DFT results

Within PBEsol, AuInO2 (space group P63/mmc, no. 194) (remark: without LO-TO splitting) is found to have a highest-frequency Γ mode without LO–TO splitting of 659 1/cm.

Within MACE-MPA-0 (machine-learned potential), In3GaAs4 (space group P-43m, no. 215) (lattice fixed to that of In3GaP4) (remark: without LO-TO splitting) is found to have a highest-frequency Γ mode without LO–TO splitting of 265 1/cm.

B1 ScP (4 GPa) was studied in PBEsol (remark: without LO-TO splitting), where its highest-frequency Γ mode without LO–TO splitting equals 345 1/cm.

La2ScO2 (space group I4/mmm, no. 139) was studied in SevenNet-l3i5 (machine-learned potential) (remark: without LO-TO splitting), where its highest-frequency Γ mode without LO–TO splitting equals 442 1/cm.

Experimentally, WSSe (P3m1) has a highest zone-centre phonon of 422 cm⁻¹ (film, 1 layer, 10 K, Raman). WSSe (space group P-3m1, no. 164) (-1.5% strain applied along the [11-20] axis) was studied in PBE+D3(BJ) (remark: without LO-TO splitting), where its highest-frequency Γ mode without LO–TO splitting equals 423 1/cm.

Within CHGNet 0.3.0 (machine-learned potential), cubic LaAlO3 (space group Pm-3m, no. 221) (remark: without LO-TO splitting) is found to have a highest-frequency Γ mode without LO–TO splitting of 644 1/cm.

CoPdGeSi (space group P4mm) was studied in PET-OMat-S (machine-learned potential) (remark: without LO-TO splitting), where its highest-frequency Γ mode without LO–TO splitting equals 345 1/cm.

Within PET-OMAD-S (machine-learned potential), InAuSb2 (space group P3m1, no. 156) (remark: without LO-TO splitting) is found to have a highest-frequency Γ mode without LO–TO splitting of 170 1/cm.

MnVBi2 (space group P-3m1, no. 164) was studied in SevenNet-0 (machine-learned potential) (remark: without LO-TO splitting), where its highest-frequency Γ mode without LO–TO splitting equals 206 1/cm.

Experimentally, Si0.5Ge0.5 (diamond-type random alloy, Fd-3m) has a highest zone-centre phonon of 490 cm⁻¹ (film, 300 K, Raman scattering). SiGe (space group P21/m, no. 11) (biaxial ε∥ = -2.4%, (001) plane) was studied in PBE (remark: without LO-TO splitting), where its highest-frequency Γ mode without LO–TO splitting equals 491 1/cm.

Within MACE-MPA-0 (machine-learned potential), AgVS3 (space group R3c, no. 161) (remark: without LO-TO splitting) is found to have a highest-frequency Γ mode without LO–TO splitting of 328 1/cm.

MgCdSe2 (space group R3m, no. 160) (lattice fixed to that of MgZnSe2) was studied in PET-MAD-S 1.6 (machine-learned potential) (remark: without LO-TO splitting), where its highest-frequency Γ mode without LO–TO splitting equals 336 1/cm.

Within PET-OMAD-S (machine-learned potential), In4GaP5 (space group I-4m2, no. 119) (remark: without LO-TO splitting) is found to have a highest-frequency Γ mode without LO–TO splitting of 338 1/cm.

Measurements on InSb (F-43m) find a highest zone-centre phonon of 184.8 cm⁻¹. Within SCAN, zinc-blende InSb (remark: without LO-TO splitting) is found to have a highest-frequency Γ mode without LO–TO splitting of 155 1/cm.

Within PET-OMAD-S (machine-learned potential), LaPd2As2 (space group I4/mmm) (-1% biaxial strain in the (001) plane) (remark: without LO-TO splitting) is found to have a highest-frequency Γ mode without LO–TO splitting of 231 1/cm.

λ-LaBO3 was studied in PBEsol (remark: without LO-TO splitting), where its highest-frequency Γ mode without LO–TO splitting equals 1360 1/cm.

Within PET-OMat-S (machine-learned potential), Hf3V2CN4 (space group R-3m, no. 166) (remark: without LO-TO splitting) is found to have a highest-frequency Γ mode without LO–TO splitting of 634 1/cm.

Within SevenNet-0 (machine-learned potential), L12 ThRh3 (remark: without LO-TO splitting) is found to have a highest-frequency Γ mode without LO–TO splitting of 165 1/cm.

Within PET-OMat-S (machine-learned potential), TaTiSi2 (space group Cmmm, no. 65) (remark: without LO-TO splitting) is found to have a highest-frequency Γ mode without LO–TO splitting of 377 1/cm.

As measured, unstrained Te (P3121) has a highest zone-centre phonon of 141.2 cm⁻¹ (powder, Raman). Within PBE+D3(BJ), trigonal Te (space group P3121, no. 152) (-4.5% strain applied along the [1-100] axis) (remark: without LO-TO splitting) is found to have a highest-frequency Γ mode without LO–TO splitting of 127 1/cm.

Within MACE-MPA-0 (machine-learned potential), Pb2BiTaO6 (space group P4/mmm, no. 123) (remark: without LO-TO splitting) is found to have a highest-frequency Γ mode without LO–TO splitting of 759 1/cm.

CoNi3Si8 (space group Pmmm, no. 47) ((001) biaxial strain, ε∥ = +2%, ε⊥ = 0) was studied in PET-MAD-S 1.6 (machine-learned potential) (remark: without LO-TO splitting), where its highest-frequency Γ mode without LO–TO splitting equals 387 1/cm.

Experimentally, unstrained Cs2PtCl6 (Fm-3m) has a highest zone-centre phonon of 338.9 cm⁻¹ (low-temperature Raman). Within PBEsol, vacancy-ordered double perovskite Cs2PtCl6 (biaxial ε∥ = +1.5%, (001) plane) (remark: without LO-TO splitting) is found to have a highest-frequency Γ mode without LO–TO splitting of 333 1/cm.

Ga2AlP3 (space group I-4m2, no. 119) was studied in PBE (remark: without LO-TO splitting), where its highest-frequency Γ mode without LO–TO splitting equals 435 1/cm.